r2SCAN+U, harmonic gives monoclinic BiMnO<sub>3</sub> (space group No. 15) (remark: without LO-TO splitting) a highest optical phonon frequency at Γ of 588 cm-1. When it is measured, the highest zone-centre phonon is 628 cm⁻¹ (monoclinic distorted perovskite, single crystal, 10 K, infrared reflectivity).
DFT (r2SCAN) predicts that orthorhombic Th<sub>2</sub>S<sub>3</sub> (space group No. 62) has a magnetization M of 0.06 Bohr magnetons per atom.
r2SCAN+D3 gives orthorhombic NaIn(TeO<sub>3</sub>)<sub>2</sub> (space group No. 61) a length of lattice vector a of 8.225 Å, a lattice constant b of 13.559 Å and a unit cell dimension c of 10.639 Å. In experiments on it, a = 8.265, b = 13.568, c = 10.673 Å (298 K, diffraction, on the paper's own axes).
AM05 gives full-Heusler Ni2HfSn (space group Fm-3m) a formation energy of -0.55 eV/atom.
DFT (PBE) gives fluorite ZrO<sub>2</sub> a length of lattice vector a of 5.116 Å. Measurements on it find a = 5.12 Å (cubic fluorite).
an optimally tuned hybrid with spin-orbit coupling gives CsVO3 (space group Pbcm) (on the r2SCAN structure) a calculated band gap E<sub>g</sub> of 5.69 eV. In the lab, CsVO3 (Pbcm) shows an optical gap of 3.4 eV (approximate absorption edge).
hybrid DFT (HSE06) predicts that tetragonal RhSn<sub>2</sub> (space group No. 140) has a formation energy of -0.52 eV/atom.
SCAN gives C14 ScMn<sub>2</sub> (space group No. 194) a formation energy of -0.13 eV/atom.
PBE+U gives orthorhombic Sr<sub>2</sub>(VO)<sub>3</sub>(SeO<sub>3</sub>)<sub>5</sub> (space group No. 62) a calculated band gap E<sub>g</sub> of 2.50 eV.
PBE+D3 gives orthorhombic Sb<sub>2</sub>Se<sub>3</sub> (remark: the highest of several in any direction) a LO phonon frequency at Γ of 215 cm-1.
r2SCANh gives vacancy-ordered double perovskite Cs<sub>2</sub>SnBr<sub>6</sub> a calculated minimum direct energy gap of 2.53 eV.
r2SCAN0 predicts that rhombohedral Ca<sub>2</sub>N (space group No. 166) has a V/N of 24.1 A^3/atom. When it is measured, the volume is 24.02 Å³/atom (298 K, diffraction).
DFT (r2SCAN) gives Cr3B4 (space group Immm) a length of lattice vector a of 2.913 Å, a lattice constant b of 3.066 Å and a unit cell dimension c of 12.849 Å. Experiment gives it a = 2.952, b = 2.986, c = 13.02 Å (diffraction, on the paper's own axes).
rev-vdW-DF2 gives CrB-type NiB a formation energy of -0.24 eV/atom. When it is measured, the formation enthalpy is -46.4 kJ/mol (orthorhombic, 298 K).
r2SCANh predicts that BiCu3O2(SeO3)2Cl (space group Pmmn) has a calculated minimum direct energy gap of 2.62 eV.
r2SCAN+D4 predicts that scheelite-type BaMoO4 (space group I41/a) has a static dielectric constant ε<sub>0</sub> of 9.3. In the lab, it shows a static permittivity of 8.6 (polycrystal, microwave dielectric measurement).
optB86b-vdW gives eta-carbide-type Ti<sub>4</sub>Ni<sub>2</sub>O a formation energy of -1.14 eV/atom.
r2SCAN0, Reuss's bound, as under hydrostatic pressure predicts that CuSe3Br (space group Pmna) has a B<sub>0</sub> of 16 GPa.
SCAN gives monoclinic CrCl<sub>3</sub> (space group No. 12) a magnetization M of 0.75 Bohr magnetons per atom. As measured, CrCl3 (R-3) has a saturation moment per atom of 0.72 μB (in a saturating field, magnetometry).
r2SCAN+D4 gives cubic La<sub>3</sub>S<sub>4</sub> (space group No. 220) a V/N of 23.7 A^3/atom. When La3S4 (I-43d) is measured, the volume is 23.76 Å³/atom (diffraction).
r2SCAN0 gives cubic CdF<sub>2</sub> a rigidity modulus μ of the isotropic aggregate of 37.1 GPa, an aggregate Young's modulus of 101 GPa, a Poisson coefficient ν in the isotropic approximation of 0.357, a C11 of 200 GPa, a C12 of 76.5 GPa and a C13 of 76.5 GPa. As measured, CdF2 (Fm-3m) has a shear modulus of 33 GPa, a Poisson's ratio of 0.36 (fluorite, 295 K, Hill average of single-crystal constants, ultrasonic pulse), a C11 of 182.7 GPa (fluorite, single crystal, 300 K, ultrasonic) and a C12 of 67 GPa (cubic).
PBE+D3 predicts that β-Ti<sub>3</sub>Au has a spin moment at the Ti site of 0.00 Bohr magnetons.
DFT (PBEsol) gives hexagonal Cs<sub>2</sub>W<sub>3</sub>O<sub>9</sub>(TeO<sub>3</sub>) (space group No. 173) a static dielectric constant ε<sub>0</sub> of 24.4.
rev-vdW-DF2 gives Rb(H2SeO3)(HSeO3) (space group P212121) a V/N of 13.7 A^3/atom. In the lab, it shows a volume of 13.74 Å³/atom (diffraction).